Computed values

At the PET-OMat-S (machine-learned potential) level, TaTiW<sub>5</sub>Mo in R3m shows a bulk modulus of 249 GPa.
According to MACE-MPA-0 (machine-learned potential), BaCaTi2O6 in P4mm has a volume of 12.9 Å³/atom.
According to r²SCAN, Mg<sub>6</sub>TeSO<sub>12</sub> in R-3 has an electron effective mass of 0.47 m_e.
In experiments on GaN (P63mc), the band gap is 3.39 eV (300 K). According to GW (G0W0 from LDA), hexagonal gallium mononitride has a calculated band gap of 3.25 eV.
According to PBE, NbVN2 in P4/mmm has a calculated band gap of 0.00 eV.
In experiments on unstrained TiPt3 (Pm-3m), the volume is 14.80 Å³/atom (diffraction). According to AM05, L12 TiPt3 in Pm-3m (-1.2% biaxial strain in the (001) plane) has a volume of 14.5 Å³/atom.
According to SevenNet-0+D3(BJ) (machine-learned potential), BiVC<sub>2</sub> in P6<sub>3</sub>mc (-1.2% biaxial strain in the (0001) plane) (remark: doubtful: it relaxed to a cell whose proportions differ from the given one's by over 8%; without LO-TO splitting) has a highest zone-center phonon of 829 cm-1.
At the PBEsol level, FeCo4Ni3 in P-4m2 shows a formation energy of -0.02 eV/atom.
At the r²SCAN level, Ba<sub>2</sub>ZrPbO<sub>6</sub> in Fm-3m (+1.5% biaxial strain in the (111) plane) shows a calculated band gap of 2.49 eV.
According to LDA, HfWN<sub>2</sub> in P-3m1 has a density of states within about 0.2 eV of the Fermi level of 0.225 states/eV per atom and a mean Fermi velocity of 4.092 10⁵ m/s.
At the CHGNet 0.3.0 (machine-learned potential) level, HfTi<sub>3</sub>AlN<sub>3</sub> in P-3m1 (+1% uniaxial strain along [0001]) shows an energy relative to the unstrained cell of 0.431 meV/atom and a uniaxial stress, positive in tension of 1.184 GPa.
At the EAM (force field) level, Au2Ag3Cu3 in P4mm shows a bulk modulus of 126 GPa.